Sc₂Sn (space group Pnma, No. 62) was studied in a learned potential, harmonic, on a structure that the potential relaxed and DFT didn't, where its MLIP-predicted lowest ω_opt(Γ) (< 0 if imaginary) equals 67 cm^-1, its highest Γ-point phonon frequency without LO-TO splitting (machine-learning potential) equals 252 cm^-1, its lowest phonon frequency at cell-doubling wavevectors from a machine-learning potential (negative if imaginary) equals 46 cm^-1, its most negative phonon frequency (MLIP, 0 if no imaginary modes) equals 0 cm^-1, its upper limit of the phonon spectrum predicted by an ML potential equals 252 cm^-1 and its mean phonon frequency ⟨ω⟩ (MLIP) equals 162 cm^-1.

NaLuMnSc₂F₁₂ (space group P1, No. 1) was studied in PET-OMat, harmonic (on a structure that the potential relaxed and DFT didn't), where its MLIP-predicted lowest ω_opt(Γ) (< 0 if imaginary) equals 73 cm^-1, its highest Γ-point phonon frequency without LO-TO splitting (machine-learning potential) equals 466 cm^-1, its lowest phonon frequency at cell-doubling wavevectors from a machine-learning potential (negative if imaginary) equals 28 cm^-1, its most negative phonon frequency (MLIP, 0 if no imaginary modes) equals 0 cm^-1, its upper limit of the phonon spectrum predicted by an ML potential equals 531 cm^-1 and its mean phonon frequency ⟨ω⟩ (MLIP) equals 264 cm^-1.

Within PET-MAD, harmonic (on a structure that the potential relaxed and DFT didn't), Y₂SnSe₅ (space group Pbam, No. 55) is found to have a MLIP-predicted lowest ω_opt(Γ) (< 0 if imaginary) of 60 cm^-1, a highest Γ-point phonon frequency without LO-TO splitting (machine-learning potential) of 231 cm^-1, a lowest phonon frequency at cell-doubling wavevectors from a machine-learning potential (negative if imaginary) of 32 cm^-1, a most negative phonon frequency (MLIP, 0 if no imaginary modes) of 0 cm^-1, an upper limit of the phonon spectrum predicted by an ML potential of 231 cm^-1 and a mean phonon frequency ⟨ω⟩ (MLIP) of 133 cm^-1.

AgBaC₃N₃ (space group P2₁/m, No. 11) was studied in a learned potential, harmonic, on a structure that the potential relaxed and DFT didn't, where its MLIP-predicted lowest ω_opt(Γ) (< 0 if imaginary) equals 32 cm^-1, its highest Γ-point phonon frequency without LO-TO splitting (machine-learning potential) equals 2202 cm^-1, its lowest phonon frequency at cell-doubling wavevectors from a machine-learning potential (negative if imaginary) equals -23 cm^-1, its most negative phonon frequency (MLIP, 0 if no imaginary modes) equals -23 cm^-1 and its upper limit of the phonon spectrum predicted by an ML potential equals 2202 cm^-1.

La₂MnGeO₆ (space group Pn3̄, No. 201) was studied in a learned potential, harmonic, on a structure that the potential relaxed and DFT didn't, where its MLIP-predicted lowest ω_opt(Γ) (< 0 if imaginary) equals -138 cm^-1, its highest Γ-point phonon frequency without LO-TO splitting (machine-learning potential) equals 753 cm^-1, its lowest phonon frequency at cell-doubling wavevectors from a machine-learning potential (negative if imaginary) equals -100 cm^-1, its most negative phonon frequency (MLIP, 0 if no imaginary modes) equals -138 cm^-1 and its upper limit of the phonon spectrum predicted by an ML potential equals 753 cm^-1.

Within PET-MAD, harmonic (on a structure that the potential relaxed and DFT didn't), ZrCl (space group P3̄m1, No. 164) is found to have a MLIP-predicted lowest ω_opt(Γ) (< 0 if imaginary) of 71 cm^-1, a highest Γ-point phonon frequency without LO-TO splitting (machine-learning potential) of 297 cm^-1, a lowest phonon frequency at cell-doubling wavevectors from a machine-learning potential (negative if imaginary) of 14 cm^-1, a most negative phonon frequency (MLIP, 0 if no imaginary modes) of 0 cm^-1, an upper limit of the phonon spectrum predicted by an ML potential of 302 cm^-1 and a mean phonon frequency ⟨ω⟩ (MLIP) of 177 cm^-1.

Within a learned potential, harmonic, on a structure that the potential relaxed and DFT didn't, Cu₃ScSe₃ (space group R3̄, No. 148) is found to have a MLIP-predicted lowest ω_opt(Γ) (< 0 if imaginary) of 63 cm^-1, a highest Γ-point phonon frequency without LO-TO splitting (machine-learning potential) of 235 cm^-1, a lowest phonon frequency at cell-doubling wavevectors from a machine-learning potential (negative if imaginary) of 47 cm^-1, a most negative phonon frequency (MLIP, 0 if no imaginary modes) of 0 cm^-1, an upper limit of the phonon spectrum predicted by an ML potential of 297 cm^-1 and a mean phonon frequency ⟨ω⟩ (MLIP) of 141 cm^-1.

Li₃Al₃Se₄S₂ (space group Pna2₁, No. 33) was studied in a learned potential, harmonic, on a structure that the potential relaxed and DFT didn't, where its MLIP-predicted lowest ω_opt(Γ) (< 0 if imaginary) equals 37 cm^-1, its highest Γ-point phonon frequency without LO-TO splitting (machine-learning potential) equals 486 cm^-1, its lowest phonon frequency at cell-doubling wavevectors from a machine-learning potential (negative if imaginary) equals 19 cm^-1, its most negative phonon frequency (MLIP, 0 if no imaginary modes) equals 0 cm^-1, its upper limit of the phonon spectrum predicted by an ML potential equals 495 cm^-1 and its mean phonon frequency ⟨ω⟩ (MLIP) equals 255 cm^-1.

Tl₂Cd₂Te₃ (space group Cmc2₁, No. 36) was studied in PET-MAD, harmonic, on a structure that the potential relaxed and DFT didn't, where its MLIP-predicted lowest ω_opt(Γ) (< 0 if imaginary) equals 20 cm^-1, its highest Γ-point phonon frequency without LO-TO splitting (machine-learning potential) equals 147 cm^-1, its lowest phonon frequency at cell-doubling wavevectors from a machine-learning potential (negative if imaginary) equals 11 cm^-1, its most negative phonon frequency (MLIP, 0 if no imaginary modes) equals 0 cm^-1, its upper limit of the phonon spectrum predicted by an ML potential equals 153 cm^-1 and its mean phonon frequency ⟨ω⟩ (MLIP) equals 77 cm^-1.

Sc2Al (space group P-62m) was studied in a learned potential, harmonic, on a structure that the potential relaxed and DFT didn't, where its MLIP-predicted lowest ω_opt(Γ) (< 0 if imaginary) equals 111 cm^-1, its highest Γ-point phonon frequency without LO-TO splitting (machine-learning potential) equals 303 cm^-1, its lowest phonon frequency at cell-doubling wavevectors from a machine-learning potential (negative if imaginary) equals -58 cm^-1, its most negative phonon frequency (MLIP, 0 if no imaginary modes) equals -58 cm^-1 and its upper limit of the phonon spectrum predicted by an ML potential equals 303 cm^-1.

CsLi₃Cl₄ (space group I4̄m2, No. 119) was studied in PET-MAD, harmonic (on a structure that the potential relaxed and DFT didn't), where its MLIP-predicted lowest ω_opt(Γ) (< 0 if imaginary) equals 59 cm^-1, its highest Γ-point phonon frequency without LO-TO splitting (machine-learning potential) equals 401 cm^-1, its lowest phonon frequency at cell-doubling wavevectors from a machine-learning potential (negative if imaginary) equals 28 cm^-1, its most negative phonon frequency (MLIP, 0 if no imaginary modes) equals 0 cm^-1, its upper limit of the phonon spectrum predicted by an ML potential equals 414 cm^-1 and its mean phonon frequency ⟨ω⟩ (MLIP) equals 190 cm^-1.

Within a learned potential, harmonic, on a structure that the potential relaxed and DFT didn't, Ba3Ho2O6 (space group R-3c) is found to have a MLIP-predicted lowest ω_opt(Γ) (< 0 if imaginary) of 72 cm^-1, a highest Γ-point phonon frequency without LO-TO splitting (machine-learning potential) of 571 cm^-1, a lowest phonon frequency at cell-doubling wavevectors from a machine-learning potential (negative if imaginary) of 48 cm^-1, a most negative phonon frequency (MLIP, 0 if no imaginary modes) of 0 cm^-1, an upper limit of the phonon spectrum predicted by an ML potential of 581 cm^-1 and a mean phonon frequency ⟨ω⟩ (MLIP) of 231 cm^-1.

Within PET-MAD, harmonic (on a structure that the potential relaxed and DFT didn't), OH₂SeCl₂ (space group P1, No. 1) is found to have a MLIP-predicted lowest ω_opt(Γ) (< 0 if imaginary) of 74 cm^-1, a highest Γ-point phonon frequency without LO-TO splitting (machine-learning potential) of 3681 cm^-1, a lowest phonon frequency at cell-doubling wavevectors from a machine-learning potential (negative if imaginary) of 10 cm^-1 and an upper limit of the phonon spectrum predicted by an ML potential of 3699 cm^-1.

Within a learned potential, harmonic, on a structure that the potential relaxed and DFT didn't, CdB2O4 (space group P21/c) is found to have a MLIP-predicted lowest ω_opt(Γ) (< 0 if imaginary) of 81 cm^-1, a highest Γ-point phonon frequency without LO-TO splitting (machine-learning potential) of 1486 cm^-1, a lowest phonon frequency at cell-doubling wavevectors from a machine-learning potential (negative if imaginary) of 43 cm^-1, a most negative phonon frequency (MLIP, 0 if no imaginary modes) of 0 cm^-1, an upper limit of the phonon spectrum predicted by an ML potential of 1637 cm^-1 and a mean phonon frequency ⟨ω⟩ (MLIP) of 584 cm^-1.

Within PET-MAD, harmonic (on a structure that the potential relaxed and DFT didn't), Zr6HgCd (space group P4/mmm) is found to have a MLIP-predicted lowest ω_opt(Γ) (< 0 if imaginary) of 73 cm^-1, a highest Γ-point phonon frequency without LO-TO splitting (machine-learning potential) of 179 cm^-1, a lowest phonon frequency at cell-doubling wavevectors from a machine-learning potential (negative if imaginary) of 42 cm^-1, a most negative phonon frequency (MLIP, 0 if no imaginary modes) of 0 cm^-1, an upper limit of the phonon spectrum predicted by an ML potential of 180 cm^-1 and a mean phonon frequency ⟨ω⟩ (MLIP) of 114 cm^-1.

Within PET-MAD, harmonic (on a structure that the potential relaxed and DFT didn't), NbNBr (space group R3̄m, No. 166) is found to have a MLIP-predicted lowest ω_opt(Γ) (< 0 if imaginary) of 56 cm^-1, a highest Γ-point phonon frequency without LO-TO splitting (machine-learning potential) of 569 cm^-1, a lowest phonon frequency at cell-doubling wavevectors from a machine-learning potential (negative if imaginary) of 12 cm^-1, a most negative phonon frequency (MLIP, 0 if no imaginary modes) of 0 cm^-1, an upper limit of the phonon spectrum predicted by an ML potential of 578 cm^-1 and a mean phonon frequency ⟨ω⟩ (MLIP) of 250 cm^-1.

Ba₃Hg₂Cd₆Zn₄ (space group I4/mmm, No. 139) was studied in PET-MAD, harmonic (on a structure that the potential relaxed and DFT didn't), where its MLIP-predicted lowest ω_opt(Γ) (< 0 if imaginary) equals 30 cm^-1, its highest Γ-point phonon frequency without LO-TO splitting (machine-learning potential) equals 143 cm^-1, its lowest phonon frequency at cell-doubling wavevectors from a machine-learning potential (negative if imaginary) equals 16 cm^-1, its most negative phonon frequency (MLIP, 0 if no imaginary modes) equals 0 cm^-1, its upper limit of the phonon spectrum predicted by an ML potential equals 153 cm^-1 and its mean phonon frequency ⟨ω⟩ (MLIP) equals 83 cm^-1.

Rb3As7 (space group P21) was studied in a learned potential, harmonic, on a structure that the potential relaxed and DFT didn't, where its MLIP-predicted lowest ω_opt(Γ) (< 0 if imaginary) equals -6 cm^-1, its highest Γ-point phonon frequency without LO-TO splitting (machine-learning potential) equals 274 cm^-1, its lowest phonon frequency at cell-doubling wavevectors from a machine-learning potential (negative if imaginary) equals -8 cm^-1, its most negative phonon frequency (MLIP, 0 if no imaginary modes) equals -9 cm^-1 and its upper limit of the phonon spectrum predicted by an ML potential equals 274 cm^-1.

KBaNbO₄ (space group C2/m, No. 12) was studied in PET-MAD, harmonic (on a structure that the potential relaxed and DFT didn't), where its MLIP-predicted lowest ω_opt(Γ) (< 0 if imaginary) equals 29 cm^-1, its highest Γ-point phonon frequency without LO-TO splitting (machine-learning potential) equals 801 cm^-1, its lowest phonon frequency at cell-doubling wavevectors from a machine-learning potential (negative if imaginary) equals -34 cm^-1, its most negative phonon frequency (MLIP, 0 if no imaginary modes) equals -34 cm^-1 and its upper limit of the phonon spectrum predicted by an ML potential equals 806 cm^-1.

CsBiFe2O5 (space group P2/c) was studied in PET-OMat, harmonic (on a structure that the potential relaxed and DFT didn't), where its MLIP-predicted lowest ω_opt(Γ) (< 0 if imaginary) equals 51 cm^-1, its highest Γ-point phonon frequency without LO-TO splitting (machine-learning potential) equals 706 cm^-1, its lowest phonon frequency at cell-doubling wavevectors from a machine-learning potential (negative if imaginary) equals 36 cm^-1, its most negative phonon frequency (MLIP, 0 if no imaginary modes) equals 0 cm^-1, its upper limit of the phonon spectrum predicted by an ML potential equals 717 cm^-1 and its mean phonon frequency ⟨ω⟩ (MLIP) equals 271 cm^-1.

Within PET-OMat, harmonic (on a structure that the potential relaxed and DFT didn't), TiV₂O₇ (space group P3̄1c, No. 163) is found to have a MLIP-predicted lowest ω_opt(Γ) (< 0 if imaginary) of 37 cm^-1, a highest Γ-point phonon frequency without LO-TO splitting (machine-learning potential) of 1004 cm^-1, a lowest phonon frequency at cell-doubling wavevectors from a machine-learning potential (negative if imaginary) of 20 cm^-1 and an upper limit of the phonon spectrum predicted by an ML potential of 1025 cm^-1.

Hg₄SeS₃ (space group Pm, No. 6) was studied in PET-MAD, harmonic (on a structure that the potential relaxed and DFT didn't), where its MLIP-predicted lowest ω_opt(Γ) (< 0 if imaginary) equals 27 cm^-1, its highest Γ-point phonon frequency without LO-TO splitting (machine-learning potential) equals 340 cm^-1, its lowest phonon frequency at cell-doubling wavevectors from a machine-learning potential (negative if imaginary) equals 14 cm^-1, its most negative phonon frequency (MLIP, 0 if no imaginary modes) equals 0 cm^-1, its upper limit of the phonon spectrum predicted by an ML potential equals 355 cm^-1 and its mean phonon frequency ⟨ω⟩ (MLIP) equals 136 cm^-1.

Ge (space group R-3m) was studied in PET-MAD, harmonic (on a structure that the potential relaxed and DFT didn't), where its MLIP-predicted lowest ω_opt(Γ) (< 0 if imaginary) equals -57 cm^-1, its highest Γ-point phonon frequency without LO-TO splitting (machine-learning potential) equals 289 cm^-1, its lowest phonon frequency at cell-doubling wavevectors from a machine-learning potential (negative if imaginary) equals -57 cm^-1, its most negative phonon frequency (MLIP, 0 if no imaginary modes) equals -57 cm^-1 and its upper limit of the phonon spectrum predicted by an ML potential equals 289 cm^-1. In experiments on Ge (Fd-3m), the highest zone-centre phonon is 301 cm⁻¹ (Raman spectroscopy).

Rb7V2F11 (space group I4/mmm) was studied in PET-OMat, harmonic (on a structure that the potential relaxed and DFT didn't), where its MLIP-predicted lowest ω_opt(Γ) (< 0 if imaginary) equals 25 cm^-1, its highest Γ-point phonon frequency without LO-TO splitting (machine-learning potential) equals 462 cm^-1, its lowest phonon frequency at cell-doubling wavevectors from a machine-learning potential (negative if imaginary) equals 12 cm^-1, its most negative phonon frequency (MLIP, 0 if no imaginary modes) equals 0 cm^-1, its upper limit of the phonon spectrum predicted by an ML potential equals 506 cm^-1 and its mean phonon frequency ⟨ω⟩ (MLIP) equals 164 cm^-1.